First-principles data

Crystal & Space group & System & measured & Method & Remark & Result \\
\hline
BeCd3Zn2Te6 & P1 & neutral interstitial Li, 24-atom cell, from the pure elements & - & HSE & doubtful: it includes the strain energy of another functional's geometry & formation energy E_f 1.0 eV \\
germanium(II) selenide & R-3m & freestanding sheet, 3 layers & - & LDA & - & cleaving energy 0.6 J/m2 \\
UAuSn & P63/mmc & (11-20) surface plane, 10.0 Å film & - & BEEF-vdW & - & electron work function 4.1 eV \\
Pd2P & Fm-3m & (111) surface plane, 19.6 Å film & - & BEEF-vdW & doubtful: it includes the strain energy of another functional's geometry & E_surf 0.8 J/m2 \\
KNaCd2Sb2 & P-3m1 & Ba at the K position, 1 in 4 & - & optB88-vdW & doubtful: it includes the strain energy of another functional's geometry & ΔE_sub -1.0 eV \\
Mg12PdIn3 & P4/mmm & Ca substituting for Mg (site 1 of 5), 4.17% Ca & - & r²SCAN & - & unit cell dimension a 4.403 Å; lattice parameter c 17.74 Å; average bond length at the dopant site (12 nearest neighbors) 3.103 Å; change in average atomic volume 2.013 % \\
MnCoGe & P63/mmc & - & ordered moment 2.4 μB (hexagonal Ni2In-type, for Mn, NMR) & LDA & - & electronic density of states near the Fermi level (within about 0.2 eV) 0.828 states/eV per atom; spin polarisation near the Fermi level -14.03 %; highest spin moment of any atom 2.429 μB \\
Ir2MnTe6 & C2/m & - & - & HSEsol & - & highest spin moment of any atom 4.171 μB \\
TaPd9Sb2 & P4/mmm & Zn at the Pd position (site 1 of 4), 5.56% Zn & - & r²SCAN & - & unit cell dimension a 3.982 Å; lattice parameter c 12.21 Å; average bond length at the dopant site (12 nearest neighbors) 2.723 Å; change in average atomic volume 0.881 % \\
Au2Bi3 & P63/mmc & neutral H interstitial, 30-atom cell & - & WC & - & electronic density of states near the Fermi level (within about 0.4 eV) 0.368 states/eV per atom \\
SrSn2Se3 & Pmc21 & - & - & GGA-PBEsol & doubtful: the gap is so narrow that the bands may be inverted & directionally averaged hole effective mass (harmonic mean) 0.259 m₀ \\
Hf5Ru4Ni & P4/mmm & - & - & HSE & - & computed energy band gap 0.0 eV \\
LaCu2GaGe & P4/nmm & (100) surface plane, 8.4 Å film & - & HSE & - & electronic density of states near the Fermi level (within about 0.2 eV) 0.596 states/eV per atom \\
MgLa2Sn9 & P4/mmm & neutral La vacancy, 24-atom cell & - & MS-PBEl & - & electronic density of states near the Fermi level (within about 0.4 eV) 0.502 states/eV per atom \\
cubic niobium stannide & - & Ca at the Sn position, 1 in 8 & - & r²SCAN & - & unit cell dimension a 5.320 Å; average bond length at the dopant site (12 nearest neighbors) 3.044 Å; change in average atomic volume 0.859 % \\
vysotskite (PdS) & P42/m & Mg substituting for Pd (site 2 of 3), 1 in 16 & - & r2SCAN+rVV10 & - & ΔE_sub -1.5 eV \\
RaMnTeO6 & P312 & neutral O vacancy, 27-atom cell & - & r²SCAN & - & average outward movement of the atoms coordinating the defect site 0.002 Å; greatest distance moved by any host atom 0.206 Å \\
Mg14ZrAl & Amm2 & Pb substituting for Mg (site 5 of 7), 1 in 28 & - & r2SCAN+rVV10 & - & electronic density of states near the Fermi level (within about 0.4 eV) 0.447 states/eV per atom \\
Ti7Co3 & P63mc & neutral Ti self-interstitial, 40-atom cell, Ti-rich & - & GGA-PBEsol & - & formation energy E_f 1.2 eV \\
RuGeSi & P4/nmm & (001) surface plane, 10.7 Å film & - & mBEEF & doubtful & electronic density of states near the Fermi level (within about 0.2 eV) 0.313 states/eV per atom \\
AgCuF6 & R-3 & (11-20) surface plane, 7.9 Å film & - & HSE & - & electron affinity 8.9 eV \\
TiTaIr2 & P4/mmm & - & - & HISS & - & computed energy band gap 0.0 eV \\
Ba2AgO3 & Immm & Cl at the O position (next to 2 Ag), 1 in 15 & - & MACE-MPA-0 (machine-learned potential) & - & ΔE_sub 0.7 eV \\
Sc2GaF9 & P-3m1 & - & - & GGA-PBEsol & - & E_f -3.5 eV per atom \\
Mn6Co5Pt & Immm & (001) surface plane, 12.1 Å film & - & HSE & doubtful: the cells may be in different spin or electronic states, so their differences needn't come from the stated change & electron work function 4.0 eV \\
CaAu2Al & R-3m & Mg at the Ca position, 1 in 8 & - & HSE & - & ΔE_sub 1.2 eV \\
La2TaNbO8 & C2 & - & - & GGA-PBEsol & - & unit cell dimension a 7.198 Å; unit-cell parameter b 11.38 Å; lattice parameter c 5.133 Å \\
Ba2VN3 & Cmcm & C at the N position (6-fold site), 1 in 18 & - & HSE & - & computed largest energy gap near the Fermi level 1.385 eV; computed electronic gap between occupied and empty levels 1.385 eV; total spin moment m_s of the cell 1 μB; highest spin moment of any atom 0.387 μB \\
Ir4Co & - & (0001)-oriented film, about 11 Å thick ({111} on the underlying cubic axes), with Pt for the outermost Ir & - & MS1 & - & electronic density of states near the Fermi level (within about 0.2 eV) 0.957 states/eV per atom; spin polarisation near the Fermi level -7.83 %; highest spin moment of any atom 1.284 μB \\
BaSr2GaO4F & I4/mcm & Ge at the Ga position, 1 in 4 & - & GGA-PBEsol & doubtful: the moment doesn't fit the electron count, so bands are partly filled on this k-mesh & total spin moment m_s of the cell 0.889 μB; highest spin moment of any atom 0.131 μB \\
ZrPd2In & - & (110)-oriented film, about 7 Å thick, with Al for the outermost In & - & GGA-PBEsol & - & mean NN distance 2.729 Å; thickness t measured between outermost atomic centres 4.809 Å; separation between a replacement atom and the closest atom in the rest of the thin film 2.750 Å \\
ScPdNi2 & P4/mmm & - & - & BLYP & - & electronic density of states near the Fermi level (within about 0.4 eV) 0.925 states/eV per atom; spin polarisation near the Fermi level -19.90 %; highest spin moment of any atom 0.180 μB \\